CsPbBiBr6 (space group Pc) / r²SCAN+rVV10 / net magnetic moment: 0.0 μB per atom
tetragonal Mn2RhSn (space group I-4m2) / DFT (r2SCAN) / net magnetic moment: 0.0 μB per atom [lab value: saturation moment per atom 0.4925 μB (inverse tetragonal Heusler, 1.8 K, SQUID magnetometry)]
Ce3In (space group Pm-3m) / DFT (r2SCAN) / net magnetic moment: 1.2 μB per atom
CuAsCl (space group R-3m) / DFT (r2SCAN) / net magnetic moment: 0.0 μB per atom
LiGdTe2 (space group R-3m) / DFT (r2SCAN) / net magnetic moment: 0.0 μB per atom
BaMg4SiAs2 (space group R-3m) / r²SCAN+rVV10 / net magnetic moment: 0.0 μB per atom
Ni2Ga2Sn (space group P3m1) / DFT (PBE) / net magnetic moment: 0.0 μB per atom
Ta3Cu2Si2 (space group I4/mmm) / DFT (PBE) / net magnetic moment: 0.0 μB per atom
Li2NiCu3 (space group R-3m) / DFT (r2SCAN) / net magnetic moment: 0.0 μB per atom
Zr3Cd (space group I4/mmm) / DFT (r2SCAN) / net magnetic moment: 0.0 μB per atom
Ba2TaIrSe6 (space group Pnnm) / DFT (PBEsol) / net magnetic moment: 0.0 μB per atom
Sc5OsSn3 (space group P63/mcm) / DFT (r2SCAN) / net magnetic moment: 0.0 μB per atom
InOCl (space group Pmmn) / optB86b-vdW / net magnetic moment: 0.0 μB per atom
NaN3 (space group R-3m) / hybrid DFT (HSE06) / net magnetic moment: 0.0 μB per atom
LiBeP (space group P4/nmm) / DFT (PBE) / net magnetic moment: 0.0 μB per atom
LaLuO2F2 (space group P2/c) / hybrid DFT (HSE06) / net magnetic moment: 0.0 μB per atom
ordered Cs0.5Rb0.5InF3 (space group R3) / DFT (r2SCAN) / net magnetic moment: 0.0 μB per atom
CsLiHgCl4 (space group Ama2) / r²SCAN+rVV10 / net magnetic moment: 0.0 μB per atom
CsLaF4 (space group P4/mmm) / r²SCANh / net magnetic moment: 0.0 μB per atom
NiC4N3 (space group Fmmm) / r²SCAN+rVV10 / net magnetic moment: 0.0 μB per atom
CuMnTeO6 (space group P1) / r²SCAN+U / net magnetic moment: 0.2 μB per atom
LuIrBe (space group P4/nmm) / DFT (r2SCAN) / net magnetic moment: 0.0 μB per atom
Ga4HfO8 (space group C2/m) / hybrid DFT (HSE06) / net magnetic moment: 0.0 μB per atom
MgAl2S4 (space group R-3m) / DFT (r2SCAN) / net magnetic moment: 0.0 μB per atom
MnCr2O6 (space group P42/mnm) / r²SCAN+rVV10 / net magnetic moment: 0.8 μB per atom
AgBa2TaO6 (space group Fm-3m) / DFT (r2SCAN) / net magnetic moment: 0.0 μB per atom
ThRhAs (space group P63mc) / DFT (r2SCAN) / net magnetic moment: 0.0 μB per atom
Rb2Pb(SeO4)2 (space group R-3m) / DFT (r2SCAN) / net magnetic moment: 0.0 μB per atom
CdSi2As2 (space group P1) / DFT (r2SCAN) / net magnetic moment: 0.0 μB per atom
CuTaMo2S6 (space group P63/mcm) / DFT (PBE) / net magnetic moment: 0.0 μB per atom
Na2SiO3 (space group Cmc21) / DFT (r2SCAN) / net magnetic moment: 0.0 μB per atom
Co5Pd (space group P4/nmm) / DFT (r2SCAN) (remark: the magnetic order is undecided) / net magnetic moment: 1.7 μB per atom